Ni5GeS2 [I4/mmm] | N12 | density of states within about 0.2 eV of the Fermi level: 0.625 states/eV per atom
ordered PbZr0.5Ti0.5O3 [Pmm2, #25], +0.75% biaxial strain in the (001) plane | PBEsol | lowest optical phonon at the zone centre (negative if imaginary): -57.45 cm⁻¹ | mean electronic relative permittivity: 6.566 | long-wavelength refractive index (mean over directions): 2.562 [experimental value: PbZr0.5Ti0.5O3 (alloy, P4mm): refractive index 2.54 (film, ellipsometry at 633 nm); PbZr0.5Ti0.5O3 (perovskite, P4mm): electronic permittivity 5.64 (film, spectroscopic ellipsometry)]
Cl2H10N2O4Si3 [P-1, #2] | HSE06+D3(BJ) (remark: doubtful: the cell isn't fully relaxed) | theoretical band gap: 6.29 eV
CdCu2Se2SiTe2 [Fmm2, #42] | HSE06 | theoretical band gap: 1.21 eV
Al2C2Hf3Ta [P-6m2, #187] | r2SCAN | formation energy: -0.77 eV per atom
AgAu5In4Sb4 [P-1, #2], at 6 GPa | BEEF-vdW | volume: 23.4 Å³ per atom
Lu2TaNbN4O2 [Pm] | r2SCAN | volume: 12.8 Å³ per atom
C18H12 [C2/c], at 0.5 GPa | HISS | mean electron effective mass: 1.09 electron masses
pyrite-type GeN2, -1% uniaxial strain along [111] | PET-MAD-S 1.6 (machine-learned potential) | volume: 8.5 Å³ per atom
ordered Ta1.5Nb0.5O3 [P-1, #2], -2.4% uniaxial strain along [100] | r2SCAN | volume: 13.5 Å³ per atom
H7Rb3Si [P4/mbm, #127], on the lattice of K3SiH7 | PBEsol | hole mass (harmonic mean over directions): 0.717 m_e
F2Mn [P4/nbm, #125] | optB88-vdW | theoretical band gap: 2.46 eV [experimental value: F2Mn (phase not stated): band gap 9.9 eV (polymorph uncertain)]
S2SnTaTe2 [P3m1, #156] | r2SCAN+D3(BJ) | theoretical band gap: 0.00 eV
cadmoselite (CdSe), +2.4% uniaxial strain along [1-100] | Stillinger-Weber (force field) | energy relative to the unstrained cell: 3.953 meV/atom | uniaxial stress, positive in tension: 1.909 GPa
alpha-Co [P6_3/mmc, #194], -2.4% uniaxial strain along [1-100] | MEAM (force field) | energy relative to the unstrained cell: 5.063 meV/atom | uniaxial stress, positive in tension: -6.151 GPa
PbPd2 [P6_3/mmc, #194] | LDA | density of states within about 0.2 eV of the Fermi level: 0.529 states/eV per atom
GaNi9Sc2 [P4/mmm, #123] | PBEsol (remark: without LO-TO splitting) | highest zone-center phonon frequency: 288 cm⁻¹
V7Ni [Im-3m] | r2SCAN | bulk modulus: 200 GPa
Hf2N2Se [P6_3/mmc, #194] | r2SCAN | bulk modulus: 174 GPa
CdFO2Sb [P2_1/m, #11], -1% uniaxial strain along [010] | HSE06+D3 | volume: 15.7 Å³ per atom
Al3MgSr2 [Cm, #8] | HSE06 | formation energy: -0.22 eV per atom
Ag2CaCl4 [C2/m, #12], on the lattice of Ag2CaBr4 | r2SCAN | shear modulus (Hill average): 5.81 GPa | Young's modulus (Hill average): 14.32 GPa | Poisson's ratio (Hill average): 0.233 | longitudinal speed of sound in a polycrystal: 2.308 km/s | transverse speed of sound in a polycrystal: 1.361 km/s
ordered Hf0.75Zr0.25Sb0.5As0.5 [P-3m1, #164], +1.5% biaxial strain in the (10-10) plane | PET-OMAD-S (machine-learned potential) | energy relative to the unstrained cell: 4.686 meV/atom | mean in-plane stress, positive in tension: 2.387 GPa
Br4Li2Mg [Cmmm, #65] | PBEsol+D3(BJ) (remark: doubtful: it includes the strain energy of another functional's geometry) | formation energy: -1.79 eV per atom